DFT results

Q: What does LDA give for trigonal CoCu₂In₂ (space group P3m1) (at 16 GPa)?
A: The N(E) within ~0.2 eV of EF is 0.654 states/eV per atom and the largest on-site spin moment is 0.000 Bohr magnetons.

Q: What does GW (G0W0 from HSE06) give for orthorhombic Ag₂GeS₂Se (space group Cmc2₁)?
A: The theoretical electronic band gap is 1.74 eV.

Task: estimate the PBEsol+D3(BJ) result for rhombohedral Ga₄TeSeS₂ (space group R3m) (remark: doubtful: it includes the strain energy of another functional's geometry).
Answer: E_form -0.53 eV/atom

Task: estimate the RPA@r²SCAN result for tetragonal AlAsS₄ (space group I4̄).
Answer: E_form -0.68 eV/atom

Q: What does r²SCAN+D3(BJ)-ATM give for trigonal ZrVBr₆ (space group P3̄1m) (at 3 GPa)?
A: The largest on-site spin moment is 2.463 Bohr magnetons.

Task: estimate the HLE16 result for monoclinic MgAg₂SiSe₂S₂ (space group Pc).
Answer: mean electronic dielectric constant ε∞ 4.562 and long-wavelength index of refraction (isotropic average) 2.136

Q: What does B3LYP give for Sc3AlN4 (space group Pm-3m) (-2.25% uniaxial strain along [001])?
A: The theoretical electronic band gap is 1.80 eV.

Q: What does HSE06 give for cubic boron monophosphide (remark: without LO-TO splitting)?
A: The highest optical phonon frequency at Γ is 842 cm-1.
Experiment gives it a highest zone-centre phonon of 794 cm⁻¹ (zinc blende, 300 K, Raman scattering).

Task: estimate the MACE-MPA-0 (machine-learned potential) result for orthorhombic ordered W₀.₅Mo₀.₅Pt (space group Pmm2).
Answer: compression modulus 310 GPa

Q: What does DSH+SOC give for triclinic NaAgHgGeSSe₃ (space group P1) (+1% biaxial strain in the (010) plane)?
A: The theoretical electronic band gap is 1.52 eV.

Q: What does HSEsol give for cubic ZrCu₄Al (space group F4̄3m)?
A: The N(E) within ~0.2 eV of EF is 0.435 states/eV per atom.

Task: estimate the SCAN0 result for B7AlN8 (space group P3m1).
Answer: theoretical Eg (direct) 7.251 eV

Q: What does HSE12 give for rhombohedral AlB₃As₄ (space group R3m) (at 10 GPa) (remark: doubtful)?
A: The theoretical electronic band gap is 0.51 eV.

Q: What does DD-r²SCANH give for monoclinic GaScIn₂N₄ (space group Cm) (+1% biaxial strain in the (100) plane)?
A: The theoretical electronic band gap is 2.22 eV.

Task: estimate the SevenNet-0 (machine-learned potential) result for tetragonal SrYAl₄ (space group I4̄m2).
Answer: lowest Γ-point phonon frequency excluding acoustic modes (imaginary reported as negative) 77.81 cm-1

Q: What does MACE-MPA-0 (machine-learned potential) give for tetragonal TiCr₅Ga₂ (space group P4̄m2)?
A: The average volume per atom is 12.8 Å³/atom.

Q: What does HSE12s+SOC give for monoclinic Cs₂Al₂P₂S (space group C2/m) (-2% biaxial strain in the (001) plane)?
A: The theoretical electronic band gap is 2.51 eV.

Q: What does PBEsol give for rhombohedral Sc₃In₃YN₇ (space group R3m)?
A: The Debye temperature (elastic) is 584.6 K.

Task: estimate the optB88-vdW result for orthorhombic Sc₂HfZrTi₄Sb₄ (space group Amm2).
Answer: N(E) within ~0.4 eV of EF 0.922 states/eV per atom

Task: estimate the HSE06 result for Nb6PdAu (space group Pm-3).
Answer: theoretical electronic band gap 0.00 eV

Q: What does PET-OMat-S (machine-learned potential) give for triclinic Ga₄Se₂Te₃S (space group P1)?
A: The polycrystalline shear wave velocity is 1.876 km/s and the Debye temperature (elastic) is 199.7 K.

Task: estimate the MACE-MPA-0 (machine-learned potential) result for hexagonal Mo₂Co₃Ni (space group P6̄m2).
Answer: lowest Γ-point phonon frequency excluding acoustic modes (imaginary reported as negative) 57.49 cm-1

Task: estimate the PBEsol result for CsCl-type RuSi (space group Pm-3m) (+3.38% shear strain between [110] and [001]).
Answer: N(E) within ~0.2 eV of EF 0.108 states/eV per atom, E_strained − E_unstrained 3.921 meV per atom and σ_shear 3.066 GPa

Q: What does PBEsol give for MgBe2As2 (space group P-3m1)?
A: The lowest Γ-point phonon frequency excluding acoustic modes (imaginary reported as negative) is 97.13 cm-1, the isotropic average of the lattice thermal conductivity tensor at 300 K is 12.25 W m⁻¹ K⁻¹, the lattice contribution to the thermal conductivity normal to the c axis at 300 K is 13.94 W m⁻¹ K⁻¹, the lattice thermal conductivity parallel to c (300 K) is 8.877 W m⁻¹ K⁻¹ and the average lattice thermal conductivity of the isotopically pure crystal at 300 K is 12.34 W m⁻¹ K⁻¹.